Computed values

| compound | symmetry | case | method | remark | result | observed |
|---|---|---|---|---|---|---|
| SiP2O7 | Pa-3 | - | B3LYP | - | highest Γ phonon frequency (with NAC) 1354 1/cm | - |
| filled skutterudite Fe4LaSb12 | - | - | RPBE | - | unit cell dimension a 9.261 Å | a = 9.139 Å |
| Cs2W3O12Te | P6_3 | - | B3LYP | of the electrons alone, at long wavelengths | refraction index 1.92; optical anisotropy Δn 0.155 | - |
| rock-salt CsF | Fm-3m | on the r2SCAN structure | DD-RSH-CAM with spin-orbit coupling | - | calculated energy gap 10.74 eV | band gap = 9.8 eV (rock salt, mostly low-temperature values) |
| chiral clathrate Ba6Ge25 | - | - | DFT-PBEsol | - | longitudinal wave velocity vl 3.71 km/s; S-wave velocity VS 2.13 km/s; Debye temperature θD 243 K | Debye temperature = 240 K (type-IX clathrate, heat capacity) |
| wurtzite AlN | - | - | HSEsol | - | C33 382 GPa; C44 123 GPa; C66 133 GPa | C33 = 389 GPa, C44 = 120 GPa (wurtzite, 300 K), C66 = 130 GPa |
| La5Si3 | I4/mcm | - | LAK | - | cell volume per atom 29.5 Å³/atom | volume = 28.05 Å³/atom (diffraction) |
| rock-salt SrO | - | - | revTPSS | without LO-TO splitting | highest-frequency Γ mode without LO–TO splitting 206 1/cm | highest zone-centre phonon = 224 cm⁻¹ |